DFT results

Task: estimate the DFT (PBEsol) result for Zr6PtZn (space group Pm-3).
Answer: lowest optical phonon at the zone centre (negative if imaginary) 94.89 cm⁻¹

Q: What does MACE-MPA-0 (machine-learned potential) give for KLu2NbO6 (space group R3)?
A: The lowest optical phonon at the zone centre (negative if imaginary) is 97.88 cm⁻¹.

Task: estimate the SevenNet-0+D3(BJ) (machine-learned potential) result for trigonal BiTeF (space group P3m1) (-0.8% [11-20] uniaxial strain) (remark: doubtful: it relaxed to a cell whose proportions differ from the given one's by over 8%).
Answer: lowest optical phonon at the zone centre (negative if imaginary) 81.26 cm⁻¹

Task: estimate the DFT (PBEsol) result for tetragonal GaAl₂N₃ (space group I-4m2) (-1.5% [001] uniaxial strain).
Answer: lowest optical phonon at the zone centre (negative if imaginary) 212.7 cm⁻¹, mean electronic relative permittivity 4.987, long-wavelength refractive index (mean over directions) 2.233 and birefringence (extraordinary less ordinary index) -0.002
When GaAl2N3 (alloy, P63mc) is measured, the refractive index is 2.211 (film, along c, prism coupling at 632.8 nm).

Task: estimate the PET-OMat-S (machine-learned potential) result for tetragonal NbPt₂Ag (space group P4/mmm).
Answer: lowest optical phonon at the zone centre (negative if imaginary) 89.49 cm⁻¹

Q: What does HSE06 hybrid DFT give for triclinic MgZn₂In₂Se₆ (space group P1)?
A: The lowest optical phonon at the zone centre (negative if imaginary) is 47.21 cm⁻¹.

Q: What does DFT (PBEsol) give for ZrMo2O8 (space group C2/c) (+2% uniaxial strain along [100])?
A: The lowest optical phonon at the zone centre (negative if imaginary) is 60.62 cm⁻¹, the mean electronic relative permittivity is 5.026 and the long-wavelength refractive index (mean over directions) is 2.242.

Task: estimate the optPBE-vdW result for rhombohedral Sb₄Se₃ (space group R-3m) (-1% [1-100] uniaxial strain).
Answer: lowest optical phonon at the zone centre (negative if imaginary) 25.78 cm⁻¹

Task: estimate the r2SCAN meta-GGA result for Ag2GeTe3 (space group Imm2).
Answer: lowest optical phonon at the zone centre (negative if imaginary) 22.38 cm⁻¹

Task: estimate the HISS result for TiCu2Al (space group Fm-3m) (-1% biaxial strain in the (110) plane).
Answer: lowest optical phonon at the zone centre (negative if imaginary) 148.8 cm⁻¹

Q: What does DFT (PBEsol) give for Ti3Co2Cu (space group P-3m1)?
A: The lowest optical phonon at the zone centre (negative if imaginary) is 64.74 cm⁻¹.

Task: estimate the rigid-ion Morse (force field) result for orthorhombic ZnTiO₃ (space group Cmc2₁) (remark: doubtful: it relaxed to a cell whose proportions differ from the given one's by over 8%).
Answer: lowest optical phonon at the zone centre (negative if imaginary) 65.07 cm⁻¹